DFT results

* monoclinic Ir₄Ga₄AlB (space group C2/m, monoclinic): PBEsol volume 14.4 Å³ per atom
* MgHf2Au3 (space group P4/mmm), at 2.5 GPa: r2SCAN volume 18.3 Å³ per atom
* rutile-type iridium(IV) oxide, +1% strain applied along the [110] axis: mBEEF volume 10.6 Å³ per atom [measured: unstrained IrO2 (P42/mnm): volume 10.68 Å³/atom (diffraction)]
* tetragonal CsKMg₂Sb₂ (space group P4mm, tetragonal): PBEsol volume 33.8 Å³ per atom
* D022 vanadium trialuminide: LDA volume 14.1 Å³ per atom
* orthorhombic CaPtPb₂O₆ (space group Cmmm, orthorhombic), +3% strain applied along the [100] axis: r2SCAN volume 14.3 Å³ per atom
* orthorhombic Hg₃ZnSeTe₃ (space group Pmm2, orthorhombic), biaxially strained by +1.6% in the (001) plane: Stillinger-Weber (force field) volume 31.3 Å³ per atom
* trigonal HfSn₂S₆ (space group P3̄1m, trigonal): rVV10 volume 23.7 Å³ per atom